Simulation summary

Q: What does PBEsol+D3 give for ordered In₀.₇₅Ga₀.₂₅Se (space group P3m1) (remark: doubtful: it includes the strain energy of another functional's geometry)?
A: The E_form is -0.49 eV per atom.

Task: estimate the SevenNet-0 (machine-learned potential) result for AlInO₃ (space group R-3c).
Answer: bulk modulus K 172 GPa

Task: estimate the rev-vdW-DF2 result for ordered GeS₀.₅Se₀.₅ (space group P4/mmm).
Answer: bulk modulus K 63 GPa

Q: What does DFT (PBE) give for hexagonal NTa₂ (space group P-31m)?
A: The atomic volume is 13.5 Å³ per atom.

Task: estimate the PET-OMat-S (machine-learned potential) result for FeNi₂Pt₃ (space group Pmmm) (remark: without LO-TO splitting).
Answer: ω_max(Γ) 233 cm⁻¹

Q: What does DFT (PBEsol) give for FeLi₂O₃ (space group Cmc2₁) (remark: doubtful: the gap is so narrow that the bands may be inverted)?
A: The effective mass of electrons is 4.20 m₀.

Task: estimate the DFT (r2SCAN) result for SZn (space group P3m1) ((0001)-plane biaxial strain: -2.4%).
Answer: energy difference ΔE with respect to the unstrained lattice 11.99 meV per atom and mean in-plane stress σ∥ (positive = tensile) -4.120 GPa

Q: What does r2SCAN+rVV10 give for PtRu₃ (space group Pm-3m)?
A: The atomic volume is 13.8 Å³ per atom.

Q: What does r2SCAN+D3(BJ) give for BiC₂Nb (space group P6₃mc)?
A: The cell parameter a is 3.463 Å, the c lattice constant is 14.70 Å, the theoretical density is 7.089 g/cm^3 and the average nearest-neighbor distance ⟨dNN⟩ is 2.120 Å.

Task: estimate the MACE-MPA-0 (machine-learned potential) result for Mg3Y2P4 (space group P-43m) (remark: without LO-TO splitting).
Answer: ω_max(Γ) 342 cm⁻¹

Task: estimate the HSE06@PBE result for gamma-GaSe (space group R3m).
Answer: calculated energy gap 1.69 eV
In experiments on GaSe (R3m), the band gap is 2.0 eV.

Q: What does DFT (PBE) give for AgCu₃Ni₂Sn₂ (space group Amm2) ((010)-plane biaxial strain: +3%)?
A: The atomic volume is 15.2 Å³ per atom.